First-principles data

Within GGA-PBEsol, vuorelainenite (MnV2O4) (fixed ZnV2O4 cell) is found to have an electronic DOS in a window of about ±0.4 eV centered on the Fermi energy of 0.816 states/eV per atom, a spin polarization P close to the Fermi level of 56.37 % and a max. atomic spin moment ms of 3.871 μ_B. In experiments on MnV2O4 (Fd-3m), the ordered moment is 4.2 μB (for Mn, roughly, at 5 K, by neutron diffraction, on a powder).
Within GGA-PBEsol, Zr4C3P (Pm-3m) is found to have an electronic DOS in a window of about ±0.4 eV centered on the Fermi energy of 0.242 states/eV per atom, a Voigt–Reuss–Hill shear modulus of 141.3 GPa, an isotropic Young's modulus in the Voigt–Reuss–Hill (VRH) scheme of 344.3 GPa, a highest phonon frequency at q = 0 for the cell used in the calculation of 507.0 cm-1, a ΔH_mix relative to ZrC (Fm-3m) and ZrP (Fm-3m) of 199.7 meV/atom and a νH of 0.218.
Within N12, AlRh2Ni (P4/mmm) is found to have an electronic DOS in a window of about ±0.4 eV centered on the Fermi energy of 0.977 states/eV per atom.
Ag5Sn (P2/m) was studied in SCAN+rVV10, where its electronic DOS in a window of about ±0.4 eV centered on the Fermi energy equals 0.284 states/eV per atom.
Within vdW-DF3-opt1, Rb2KPdCl6 (I4/m) is found to have an electronic DOS in a window of about ±0.4 eV centered on the Fermi energy of 0.316 states/eV per atom.
Within HSE06, PtCu2Al (P4/mmm) is found to have an electronic DOS in a window of about ±0.4 eV centered on the Fermi energy of 0.282 states/eV per atom.
Within rVV10, ZrTi5Te4 (Cmmm) is found to have an electronic DOS in a window of about ±0.4 eV centered on the Fermi energy of 0.874 states/eV per atom, a Voigt–Reuss–Hill shear modulus of 30.47 GPa, an isotropic Young's modulus in the Voigt–Reuss–Hill (VRH) scheme of 75.97 GPa, a highest phonon frequency at q = 0 for the cell used in the calculation of 263.7 cm-1, a ΔH_mix relative to Zr3Te2 (I4/mmm) and Ti3Te2 (I4/mmm) of 17.65 meV/atom and a νH of 0.246.
Within SCAN+rVV10, ordered Zr0.5Ti0.5N (C2/m) is found to have an electronic DOS in a window of about ±0.4 eV centered on the Fermi energy of 0.384 states/eV per atom.